DFT results

* CsRbK₄Te₂H₂ in I4/mmm: DFT (r2SCAN) m_h* (harmonic average over directions) 0.803 m_e, largest normal-mode wavenumber at the simulation cell's Brillouin-zone center 880.6 1/cm
* BaLuTe₂ in R-3m: MS2 electronic DOS in a window of about ±0.2 eV centered on the Fermi energy 0.440 states/eV per atom, average Fermi velocity 5.927 10⁵ m/s
* Nb₄SiGeC₂ in P-6m2: PET-OMat-S (machine-learned potential) modulus of rigidity (Hill average) 109.4 GPa, isotropic Young's modulus in the Voigt–Reuss–Hill (VRH) scheme 276.1 GPa, elastic stiffness constant C11 303.6 GPa, elastic stiffness constant C12 111.0 GPa, elastic stiffness constant C13 150.2 GPa, elastic stiffness constant C33 318.4 GPa
* TiPt₂Se₄Te₂ in P-3m1, uniaxial strain ∥ [11-20]: -2%: r2SCAN+D3(BJ) total magnetic moment per atom 0.0 Bohr magnetons per atom
* CsLiTeCl₆ in P312, under an applied pressure of 2 GPa: revPBE0 calculated E_g^dir 4.569 eV
* TiNiCuAl in P63mc: PET-OMat-S (machine-learned potential) enthalpy of formation -0.4 eV per atom
* NbGa in Cmcm: DFT (r2SCAN) (remark: without LO-TO splitting) highest Γ-point phonon frequency 299 1/cm
* AgNi₂VS₄ in P-42m, uniaxial strain ∥ [110]: +1.2%: DFT (LDA) electronic DOS in a window of about ±0.2 eV centered on the Fermi energy 0.789 states/eV per atom, spin polarization near E_F -51.80 %, largest single-site spin moment (m_max) 0.535 μ_B
* NaAg₃ZrSe₄ in P-43m: optB88-vdW CBM effective mass 0.25 m_e
* Ti₄CN₂ in I4/mmm: PET-OMat-S (machine-learned potential) elastic stiffness constant C44 129.6 GPa, Poisson's ratio (Voigt–Reuss–Hill average) 0.246, polycrystalline longitudinal elastic wave velocity v_l 8.899 km/s, speed of sound (shear waves, polycrystal) 5.162 km/s, Debye temperature from elastic constants 764.1 K
* Nb₃HfCN₃ in I4mm: MACE-MPA-0 (machine-learned potential) elastic stiffness constant C44 56.71 GPa, Poisson's ratio (Voigt–Reuss–Hill average) 0.348, polycrystalline longitudinal elastic wave velocity v_l 6.626 km/s, speed of sound (shear waves, polycrystal) 3.196 km/s, Debye temperature from elastic constants 476.6 K
* CrB-type NiB, uniaxial strain ∥ [010]: -3%: DFT (r2SCAN) volume 8 A^3/atom; vs measured: unstrained NiB (Cmcm): volume = 8.02 Å³/atom (diffraction)